Calculated properties

Compound  Symmetry  Case  lab value  Theory  Remark  Result
MoTi  Cmmm  under biaxial strain of +1% in the (001) plane  -  PET-OMat-S (machine-learned potential)  -  strain-induced change in total energy 2.024 meV per atom; average in-plane stress (tensile positive) 2.048 GPa
bcc Fe  Im3̄m  +0.75% axial strain in the [110] direction  unstrained Fe (Im-3m): saturation moment per atom = 2.22 μB (bulk)  PBEsol  -  net spin moment 2.15 μ_B/atom
ilmenite-type MnNiO₃  R3̄  under biaxial strain of -0.8% in the (112̄0) plane  unstrained MnNiO3 (ilmenite, R-3): a = 4.905 Å (298 K)  PBEsol  -  length of lattice vector a 4.818 angstrom; lattice parameter c 13.24 angstrom; volumetric mass density 6.006 g cm⁻³; nearest-neighbor distance averaged over all atoms 1.870 angstrom; minimum distance from Mn to its nearest neighbors 1.852 angstrom; longest Mn–neighbour distance in the first coordination sphere 1.937 angstrom
HfVN2  Pmmn  -  -  PBE  -  enthalpy of formation -1.26 eV/atom
Co₃Cu₂  P3m1  under biaxial strain of -2% in the (0001) plane  -  PBEsol  -  electronic DOS in a window of about ±0.2 eV centered on the Fermi energy 0.821 states/eV per atom; degree of spin polarisation around E_F -58.49 %; highest spin magnetic moment among all atomic sites 1.585 μB
O₅V₂  I4/mmm  under an applied pressure of 10 GPa  -  r2SCAN  -  relative change in volume ΔV/V_0 -6.398 %
AgCuPtSn  F-43m  -  -  PBEsol  -  volume per atom 16.0 Å³/atom
ordered Hf₀.₄Ti₀.₆N  C2/m  -  -  PBEsol  -  length of lattice vector a 10.15 angstrom; unit-cell parameter b 3.072 angstrom; lattice parameter c 7.516 angstrom; volumetric mass density 9.289 g cm⁻³; nearest-neighbor distance averaged over all atoms 2.128 angstrom; β (conventional cell) 119.5 °
CsRbPb2Cl6  P4/mmm  -  -  PBE+D3(BJ)  doubtful: it includes the strain energy of another functional's geometry  enthalpy of formation -1.62 eV/atom
CCsNS  Pnma  shear strain of +1.2% between the [010] and [001] directions  -  HSE06@PBE  -  computed bandgap 5.40 eV
GaSe₄Ta  P2/m  -  -  SCAN  -  electronic DOS in a window of about ±0.2 eV centered on the Fermi energy 0.241 states/eV per atom
SnGe2SiO8  C2  -  -  MACE-MPA-0 (machine-learned potential)  -  volume per atom 16.9 Å³/atom
CuNd₂O₄  I4/mmm  -  -  PBEsol  -  computed bandgap 0.00 eV
CdCu₂O₄Sn  P3̄m1  -  -  PBEsol  -  enthalpy of formation -0.80 eV/atom
C₃Ge₂Si₅  R3m  -  -  GFN1-xTB (tight binding)  -  volume per atom 16.4 Å³/atom
AlBi₂FeO₆  R3  -  -  PBEsol  -  computed bandgap 0.77 eV
ordered GaP₀.₂₅As₀.₇₅  Pmm2  -  GaP0.25As0.75 (alloy, F-43m): electron mass = 0.15 m_e (5.7e+18 carriers per cm³, 300 K, n-type, reflectivity and Faraday rotation)  PBEsol  -  effective mass of electrons 0.05 m0
GeHf₃N₈Sn₄  Pm  under biaxial strain of -0.5% in the (100) plane  -  PBE  -  computed direct band gap 1.654 eV
CdI₂  -  2D form  -  HSE06@PBE  -  computed bandgap 3.37 eV
rock-salt GeS  Fm-3m  -  -  rev-vdW-DF2  -  speed of sound (longitudinal, polycrystalline) 5.472 km s⁻¹; v_t (polycrystal) 3.348 km s⁻¹; θ_D from elastic constants 403.4 K
O₂SeY₂  P3̄m1  -  -  PBE  -  length of lattice vector a 3.845 angstrom; lattice parameter c 6.835 angstrom; volumetric mass density 5.480 g cm⁻³; nearest-neighbor distance averaged over all atoms 2.426 angstrom; minimum distance from O to its nearest neighbors 2.287 angstrom; longest O–neighbour distance in the first coordination sphere 2.291 angstrom
BNi₃  R3̄c  -  BNi3 (orthorhombic, Pnma): formation enthalpy = -88.9 kJ/mol, or -0.23 eV/atom (298 K)  PW91  -  enthalpy of formation -0.12 eV/atom
FeB-type HfSi  Pnma  +1% axial strain in the [100] direction  -  PBEsol  -  electronic DOS in a window of about ±0.2 eV centered on the Fermi energy 0.228 states/eV per atom
alpha-Sn  -  -  C11 = 69 GPa (inelastic neutron scattering), C12 = 29.3 GPa (gray tin, 300 K), C44 = 36.2 GPa (semiconducting form); Sn (I41/amd): shear modulus = 18.4 GPa (cast); Sn (β, I41/amd): Young's modulus = 54 GPa  PBE  -  electronic DOS in a window of about ±0.2 eV centered on the Fermi energy 0.084 states/eV per atom; G_H 20.53 GPa; aggregate Young's modulus Y (VRH) 51.72 GPa; C11 55.14 GPa; C12 26.18 GPa; C44 25.95 GPa
AlB₃N₄  C2/m  ε_biax = +1% in the (001) plane, all other strains zero  -  rVV10  -  strain-induced change in total energy 2.841 meV per atom; average in-plane stress (tensile positive) 4.647 GPa
CuSbSe₂  P2₁/m  -  CuSbSe2 (Pnma): optical gap = 1.04 eV (taken as an indirect gap, at an unstated temperature, by diffuse reflectance, on a powder)  PBE+D3(BJ)  -  computed bandgap 0.00 eV
ordered Mo₀.₄W₀.₆  C2/m  with the lattice vectors of Nb₂W₃  -  PBE  -  electronic DOS in a window of about ±0.2 eV centered on the Fermi energy 0.507 states/eV per atom
tetragonal LaOF  P4/nmm  -  -  HSE06@PBE  -  computed direct band gap 7.240 eV
Co₂Ni₂Pd  R3̄m  -  -  SevenNet-l3i5 (machine-learned potential)  -  B_0 191 GPa
LaOPZn  P4/nmm  -  -  SevenNet-0+D3(BJ) (machine-learned potential)  -  volume per atom 17.5 Å³/atom
O₁₃V₆  C2/m  -  O13V6 (phase not stated): band gap = 0.12 eV (100 K, insulating phase, approximate, angle-integrated photoemission gap, soft X-ray photoemission)  HSE03  -  computed bandgap 0.00 eV
C₃Hf₂NZr₂  R3̄m  ε_biax = +2.4% in the (0001) plane, all other strains zero  -  LDA  -  electronic DOS in a window of about ±0.2 eV centered on the Fermi energy 0.165 states/eV per atom